Simulation summary

[r²SCAN] Mn2RuBr7 (C2/m): maximum local magnetic moment = 4.46 μ_B, Js = 0.00 T, E(lowest non-FM order) − E(FM) = -8 meV per magnetic atom
[r²SCAN] CsCo4S4I (Cmmm) (remark: the magnetic order is undecided): maximum local magnetic moment = 0.58 μ_B, Js = 0.12 T, absolute DOS spin polarization at EF = 42 %, E(lowest non-FM order) − E(FM) = 0.0 meV per magnetic atom
[r²SCAN] KLaO6Tc2 (No. 123): maximum local magnetic moment = 1.38 μ_B, Js = 0.00 T, E(lowest non-FM order) − E(FM) = -399.7 meV per magnetic atom
[r²SCAN] Dy3CoGaS7 (P63) (remark: 4f moments left out): maximum local magnetic moment = 2.40 μ_B, Js = 0.00 T, E(lowest non-FM order) − E(FM) = -4 meV per magnetic atom
[r²SCAN+U+rVV10] BrClFe (No. 31): maximum local magnetic moment = 3.60 μ_B, Js = 0.00 T, E(lowest non-FM order) − E(FM) = -33 meV per magnetic atom
[r²SCAN] B4Co5Gd2 (No. 69): maximum local magnetic moment = 7.06 μ_B, Js = 1.27 T, absolute DOS spin polarization at EF = 24 %, E(lowest non-FM order) − E(FM) = -1 meV per magnetic atom
[r²SCAN+U] Co3Li2O5 (No. 2) (remark: the magnetic order is undecided): maximum local magnetic moment = 0.92 μ_B, Js = 0.14 T, E(lowest non-FM order) − E(FM) = 0.0 meV per magnetic atom
[r²SCAN+rVV10] Br6MnRb2 (No. 225): maximum local magnetic moment = 3.17 μ_B, Js = 0.00 T, E(lowest non-FM order) − E(FM) = -6 meV per magnetic atom
[r²SCAN] IrO6Sc2 (No. 162): maximum local magnetic moment = 0.96 μ_B, Js = 0.00 T
[r²SCAN] Gd4C2NF (R3m) (remark: the magnetic order is undecided): maximum local magnetic moment = 6.96 μ_B, Js = 2.33 T, absolute DOS spin polarization at EF = 100 %, E(lowest non-FM order) − E(FM) = 0.1 meV per magnetic atom
[r²SCAN] CaRuSiO5 (C2/c): maximum local magnetic moment = 0.85 μ_B, Js = 0.00 T, E(lowest non-FM order) − E(FM) = -135.2 meV per magnetic atom
[r²SCAN] BaO6PaU (No. 129) (remark: the magnetic order is undecided): maximum local magnetic moment = 0.88 μ_B, Js = 0.07 T, E(lowest non-FM order) − E(FM) = 0.0 meV per magnetic atom
[r²SCAN] Li2MoO6Tc (No. 146): maximum local magnetic moment = 1.43 μ_B, Js = 0.00 T, E(lowest non-FM order) − E(FM) = -96.8 meV per magnetic atom
[r²SCAN+rVV10] IrMgO6Sr2 (No. 87): maximum local magnetic moment = 1.11 μ_B, Js = 0.00 T, E(lowest non-FM order) − E(FM) = -86 meV per magnetic atom
[r²SCAN+U] FeO6Sn2Sr (No. 193): maximum local magnetic moment = 3.47 μ_B, Js = 0.00 T, E(lowest non-FM order) − E(FM) = -1 meV per magnetic atom
[GGA-PBE] Co2FeAl (Fm-3m): maximum local magnetic moment = 2.76 μ_B, Js = 1.26 T, absolute DOS spin polarization at EF = 83 %, E(lowest non-FM order) − E(FM) = 146 meV per magnetic atom [experiment: saturation magnetisation = 1.23 T (bulk); CoFe0.5Al0.5 (Pm-3m): ordered moment = 2.68 μB (film, 10 nm, for Fe, 300 K, XMCD sum rules)]
[GGA-PBE] Gd3O6Sc (No. 148): maximum local magnetic moment = 6.78 μ_B, Js = 0.00 T, E(lowest non-FM order) − E(FM) = -7 meV per magnetic atom
[r²SCAN] Cu3O2 (No. 122): maximum local magnetic moment = 0.42 μ_B, Js = 0.00 T, E(lowest non-FM order) − E(FM) = -36 meV per magnetic atom
[r²SCAN+rVV10] Ba3InN (No. 221): maximum local magnetic moment = 0.64 μ_B, Js = 0.00 T, absolute DOS spin polarization at EF = 0.0 %
[r²SCAN+U] MnF3 (P21/c): maximum local magnetic moment = 3.31 μ_B, Js = 0.89 T, E(lowest non-FM order) − E(FM) = 10.5 meV per magnetic atom [experiment: MnF3 (monoclinic, C2/c): ordered moment = 4 μB (for Mn, neutron diffraction)]
[r²SCAN] H10La5Mn2Si2 (No. 139): maximum local magnetic moment = 3.60 μ_B, Js = 0.00 T, absolute DOS spin polarization at EF = 0.0 %, E(lowest non-FM order) − E(FM) = -266.5 meV per magnetic atom
[r²SCAN] SrCu3O4 (Pm-3n): maximum local magnetic moment = 0.51 μ_B, Js = 0.00 T, E(lowest non-FM order) − E(FM) = -44 meV per magnetic atom
[r²SCAN+U] FeOF (P21/c): maximum local magnetic moment = 3.81 μ_B, Js = 0.00 T, E(lowest non-FM order) − E(FM) = -255 meV per magnetic atom [experiment: FeOF (tetragonal, P42/mnm): ordered moment = 4.8 μB (for Fe, neutron diffraction)]
[r²SCAN] C2EuNaO6 (No. 148) (remark: the magnetic order is undecided): maximum local magnetic moment = 6.03 μ_B, Js = 0.56 T, E(lowest non-FM order) − E(FM) = 0.0 meV per magnetic atom